## B11 AgZr [P4/nmm]
PET-MAD (a learned potential that was trained on r²SCAN), at its own relaxed structure and not DFT's results
ΔHf: -0.1 eV atom⁻¹

## Bi2PbS4 [Pnma]
LAK results
remark: it relaxed far from the starting structure
ΔHf: -0.5 eV atom⁻¹

## CaSnO3 [Pnma]
PBE+D3 results
ΔHf: -2.3 eV atom⁻¹

## B33 PtHf [Cmcm]
r²SCAN results
ΔHf: -1.2 eV atom⁻¹
observed: formation enthalpy -226 kJ/mol, or -1.171 eV/atom (experimental value quoted from Gachon et al.)